DFT results

According to DFT-LDA, Cu3ScGa2O6 (C2/m) (remark: doubtful) has a directional harmonic mean hole mass ⟨1/mh*⟩⁻¹ of 5.058 m0.

At the r2SCAN+D3(BJ) level, MgZnO2 (P-6m2) (-3% biaxial strain parallel to (0001)) shows a directional harmonic mean hole mass ⟨1/mh*⟩⁻¹ of 1.020 m0.

According to DFT (PBE), zinc-blende CdTe (F-43m) has a directional harmonic mean hole mass ⟨1/mh*⟩⁻¹ of 0.135 m0. Experiment gives it a hole mass of 0.72 mₑ (of the heavy hole).

According to GFN1-xTB (tight binding), zinc-blende SiGe ((001) plane strained biaxially by -1.5%, remaining dimensions unchanged) (remark: doubtful: the gap is so narrow that the bands may be inverted) has a directional harmonic mean hole mass ⟨1/mh*⟩⁻¹ of 0.219 m0.

According to WC, Zn2STe (P3m1) (P = 2 GPa) (remark: doubtful: the gap is so narrow that the bands may be inverted) has a directional harmonic mean hole mass ⟨1/mh*⟩⁻¹ of 0.228 m0.

According to PBE+D3(BJ), MgZn2O3 (I-4m2) (+3% uniaxial strain along [001]) has a directional harmonic mean hole mass ⟨1/mh*⟩⁻¹ of 0.710 m0.

At the DFT (PBE) level, B1 LiBr shows a directional harmonic mean hole mass ⟨1/mh*⟩⁻¹ of 1.098 m0, a Voigt–Reuss–Hill shear modulus of 16.36 GPa, a VRH Young's modulus of 40.59 GPa, an elastic stiffness coefficient c11 of 43.06 GPa, an elastic stiffness coefficient c12 of 17.60 GPa and an elastic stiffness coefficient c44 of 19.34 GPa. Measurements on it find a shear modulus of 15.06 GPa (rock salt, 295 K, Hill average of single-crystal elastic constants, ultrasonic pulse), a Young's modulus of 37.67 GPa (NaCl structure, polycrystal, 298 K, Voigt-Reuss-Hill average of single-crystal constants, from single-crystal elastic constants), a C11 of 39.4 GPa (single crystal, 298 K), a C12 of 18.8 GPa (rock salt, single crystal) and a C44 of 19.1 GPa (rock salt, single crystal).

According to r2SCAN meta-GGA, LiBaAs (P-6m2) has a directional harmonic mean hole mass ⟨1/mh*⟩⁻¹ of 0.236 m0.